Computed values

DFT-PBE gives KLiAu2S2 (space group Amm2, no. 38) (remark: without LO-TO splitting) an ω_max(Γ) of 322 cm⁻¹.
PET-MAD-S 1.6 (machine-learned potential) predicts that TaTi3Si4 (space group Pmmm, no. 47) (remark: without LO-TO splitting) has an ω_max(Γ) of 408 cm⁻¹.
PET-OMat-S (machine-learned potential) predicts that ordered In0.5Ga0.5As (space group P3m1, no. 156) (-1.5% biaxial strain in the (0001) plane) (remark: without LO-TO splitting) has an ω_max(Γ) of 236 cm⁻¹.
PBE+D3(BJ) predicts that 3R-MoS2 (space group R3m) (-3% biaxial strain in the (0001) plane, other dimensions held) (remark: without LO-TO splitting) has an ω_max(Γ) of 476 cm⁻¹. Measurements on unstrained MoS2 (P63/mmc) find a highest zone-centre phonon of 470 cm⁻¹ (300 K, infrared reflectivity).
PET-OMat-S (machine-learned potential) predicts that CoPtTe2 (space group P-3m1) (remark: without LO-TO splitting) has an ω_max(Γ) of 187 cm⁻¹.
MACE-MPA-0 (machine-learned potential) predicts that ordered Pt2Ge0.75Si0.25 (space group P-6m2, no. 187) (remark: without LO-TO splitting) has an ω_max(Γ) of 289 cm⁻¹.
DFT-PBE gives zinc-blende AlAs (space group F-43m) (-1.5% biaxial strain in the (001) plane) (remark: without LO-TO splitting) an ω_max(Γ) of 354 cm⁻¹. As measured, unstrained AlAs (zinc blende, F-43m) has a highest zone-centre phonon of 363 cm⁻¹ (Raman).
MACE-MPA-0 (machine-learned potential) gives ordered Na0.25Li1.75O (space group R-3m, no. 166) (remark: without LO-TO splitting) an ω_max(Γ) of 792 cm⁻¹.
rev-vdW-DF2 predicts that GeO (germanium monoxide) (space group P4/nmm, no. 129) (at 0.5 GPa) (remark: without LO-TO splitting) has an ω_max(Γ) of 476 cm⁻¹.
PET-OMAD-S (machine-learned potential) gives La2CrO6 (space group I-42m, no. 121) (remark: without LO-TO splitting) an ω_max(Γ) of 914 cm⁻¹. Measurements on La2CrO6 (C2/c) find a highest zone-centre phonon of 921 cm⁻¹ (powder, Raman).
DFT-PBE gives ordered AlP0.5As0.5 (space group P3m1, no. 156) (+3% biaxial strain in the (0001) plane) (remark: without LO-TO splitting) an ω_max(Γ) of 394 cm⁻¹.
DFT-r2SCAN gives WO3 (tungsten trioxide) (space group Cmcm, no. 63) (-2% uniaxial strain along [100]) (remark: without LO-TO splitting) an ω_max(Γ) of 1007 cm⁻¹.